Computed values

HfN₂Ru in P-6m2; GGA-PBE (remark: doubtful); Fermi-surface average of vF 2.693 10⁵ m/s
Al5PAs3Sb in Imm2; GGA-PBE; cell length a 4.093 Å; lattice parameter b 4.094 Å; c lattice constant 28.89 Å; D_calc 3.516 g/cm³; mean NN distance 2.486 Å; minimum first-shell coordination distance d_min of P 2.430 Å
NiAs-type MnSe in P63/mmc, +3% biaxial strain in the (0001) plane; HSE; calculated band gap 2.10 eV [observed: unstrained MnSe (NaCl type, Fm-3m): band gap 2.5 eV]
fcc cobalt; GGA-PBEsol; C12 196.9 GPa; C44 164.1 GPa; maximum local spin moment 1.584 Bohr magnetons; ν_VRH 0.294; polycrystalline longitudinal elastic wave velocity vl 6.477 km/s; isotropic aggregate VS 3.496 km/s [observed: C12 160 GPa (298 K), C44 92 GPa (298 K), Poisson's ratio 0.337 (β (fcc), 298 K); Co (P63/mmc): longitudinal speed of sound 5.73 km/s (298 K), transverse speed of sound 3000 m/s; Co (cubic close-packed (fcc), nanocrystalline, Fm-3m): ordered moment 1.8 μB (film, 21.6 nm, for Co, 300 K, SQUID magnetometry)]
HfO₆Pb₂Sn in I4mm; GGA-PBE; electron effective mass 0.32 m_e
Au₄KLaO₈ in I-4, -1% (001) biaxial strain; GGA-PBEsol; calculated smallest valence-to-conduction band gap at the same k-point 1.640 eV
LaNb₂O₈Y in C2; GGA-PBE; cell length a 7.322 Å; lattice parameter b 11.38 Å; c lattice constant 5.218 Å; D_calc 5.587 g/cm³; mean NN distance 1.970 Å; conventional unit-cell parameter β 132.2 deg
hcp elemental silver in P6₃/mmc, -2% (0001) biaxial strain; SCC-DFTB (tight binding); frequency of the lowest Γ-point optical mode (negative values denote imaginary frequencies) 38.82 cm-1
NaTaSe3 in R3c; HSE; calculated band gap 1.09 eV
SSe₂Sn₂Te, 2D form, in-plane εxx = εyy = +1.5%; HSEsol; calculated band gap 0.00 eV
brookite TiO2 in Pbca, -1.5% uniaxial strain along [010]; GFN1-xTB (tight binding); direction-averaged hole mass mh (harmonic mean) 2.608 m_e; elastic strain energy 1.244 meV per atom; uniaxial stress (tension positive) -2.748 GPa [observed: unstrained TiO2 (anatase, I41/amd): hole mass 0.8 m_e (298 K)]
Sn3SSe5 in P3m1, -3% uniaxial strain along [0001]; GGA-PBE (remark: doubtful: the gap is so narrow that the bands may be inverted); direction-averaged hole mass mh (harmonic mean) 0.432 m_e
GeMg₂O₆Si in Cc; SevenNet-l3i5 (machine-learned potential); V/N 11.7 Å³/atom
Au₂CuSn₃ in C2/m; PET-MAD-S 1.6 (machine-learned potential); bulk modulus 81 GPa
AgBiSe₂ (silver bismuth selenide) in R-3m; revTPSS; calculated band gap 1.09 eV [observed: AgBiSe2 (P-3m1): band gap 0.6 eV (at an unstated temperature)]
PdPtBiI in P3m1; LAK; N(E) within ~0.2 eV of EF 0.292 states/eV per atom